PET-OMAD-S (machine-learned potential) predicts that Ge3Si3N8 (space group Cc) (remark: without LO-TO splitting) has an ω_max(Γ) of 971 cm⁻¹. GGA-PBEsol predicts that CdMnTe2 (space group Cm) (remark: doubtful) has a harmonic mean of the directional hole effective masses of 0.378 m_e. SevenNet-l3i5 (machine-learned potential) predicts that monoclinic AlNbO4 (biaxial ε∥ = -4.5%, (001) plane) has a volume per atom of 11.6 Å3/atom. GGA-PBEsol gives HfTa2ZrSi4 (space group Pmm2) (+1% biaxial strain in the (001) plane) a D(E) averaged from about 0.2 eV below to about 0.2 eV above EF of 0.449 states/eV per atom. GGA-PBE predicts that BaCrSb2 (space group I4/mmm) (uniaxially strained by +0.75% along [001]) has a volume per atom of 30.5 Å3/atom. PET-OMat-S (machine-learned potential) predicts that As2Ga3In3N4 (space group Cm) has a VRH shear modulus G of 35.58 GPa and an isotropic Young's modulus in the Voigt–Reuss–Hill (VRH) scheme of 93.47 GPa. GGA-PBEsol gives L10 FeNi (biaxial ε∥ = -1%, (001) plane) a net magnetic moment μ of 1.57 μB/atom. Experimentally, unstrained Fe0.5Ni0.5 (alloy, Fm-3m) has a saturation moment per atom of 1.69 μB (experimental value quoted from Swartzendruber et al.). GGA-PBEsol predicts that β-LiAl (space group Fd-3m) has a volume per atom of 15.9 Å3/atom. PBE+D3 gives BiSbTe3 (space group P2/m) (uniaxially strained by +3% along [010]) a uniaxial stress (+ tensile, − compressive) of 1.494 GPa. GFN1-xTB (tight binding) gives NiSi2 (space group Fm-3m) (-4.5% uniaxial strain along [001]) a volume per atom of 15.0 Å3/atom. When unstrained NiSi2 (Fm-3m) is measured, the volume is 13.17 Å³/atom (diffraction). GGA-PBEsol gives BaFe2O6Pb (space group P4/mmm) a computed bandgap of 0.00 eV. r²SCAN gives C4Nb3Ta2Ti3 (space group P3m1) (biaxial ε∥ = +2.4%, (0001) plane) a D(E) averaged from about 0.4 eV below to about 0.4 eV above EF of 0.672 states/eV per atom, an E_strain of 22.46 meV atom⁻¹ and a mean in-plane normal stress in the tension-positive convention of 10.46 GPa. r²SCAN gives Li3O4Ta (space group Pmn2_1) (uniaxially strained by -0.5% along [001]) a lattice parameter a of 6.521 Å, a lattice parameter b of 5.616 Å, a lattice constant c of 4.867 Å, a density of 4.952 g/cm³, an average nearest-neighbour interatomic distance of 1.892 Å and a minimum first-shell distance around Li of 1.949 Å. AM05 gives BaMnSb2 (space group I4/mmm) (uniaxially strained by +1.5% along [110]) a max. atomic spin moment ms of 4.090 μ_B. Experiment gives BaMnSb2 (I4/mmm) an ordered moment of 3.95 μB (for Mn, at 4 K, by neutron diffraction, on a single crystal). rev-vdW-DF2 predicts that Al2B4N5P (space group P3m1) has a computed minimum direct band gap of 0.251 eV. EAM (force field) predicts that Mo5W (space group C2/m) (biaxial ε∥ = +1%, (100) plane) has an E_strain of 4.594 meV atom⁻¹ and a mean in-plane normal stress in the tension-positive convention of 4.643 GPa. LDA predicts that Mo2Re2SSe7 (space group P3m1) (at a pressure of 2 GPa) has a D(E) averaged from about 0.4 eV below to about 0.4 eV above EF of 0.572 states/eV per atom. LDA (VWN) gives Ge3Sn4 (space group C2/m) (biaxial ε∥ = +2.4%, (010) plane) a D(E) averaged from about 0.2 eV below to about 0.2 eV above EF of 0.508 states/eV per atom. GGA-PBE gives Cu9Mn3Nd2P7 (space group Pm) a lattice parameter a of 9.562 Å, a lattice parameter b of 3.843 Å, a lattice constant c of 9.571 Å and an interaxial angle β in the conventional cell of 119.9 degrees. GLLB-SC gives Ga4Al2P3Sb3 (space group P-4m2) a conduction-band effective mass of 0.09 m_e. rSCAN predicts that ordered Ta0.5Nb0.5C (space group R-3m) has a computed bandgap of 0.00 eV. PBEsol+D3(BJ) predicts that Al (space group Fm-3m) has a D(E) averaged from about 0.2 eV below to about 0.2 eV above EF of 0.380 states/eV per atom and a Fermi velocity averaged over the Fermi surface of 14.80 10⁵ m/s. GW (G₀W₀@PBE) gives zincblende AlN (+2% equibiaxial strain in (111), other strain components zero) a computed minimum direct band gap of 5.051 eV. Experimentally, AlN (F-43m) has a smallest direct gap of 5.93 eV (film, spectroscopic ellipsometry). HSE06@PBE predicts that ordered GeS0.25Se0.75 (space group Cm) has a computed bandgap of 1.43 eV. As measured, GeS0.25Se0.75 (alloy, Pnma) has a band gap of 1.27 eV (nanostructure, diffuse reflectance).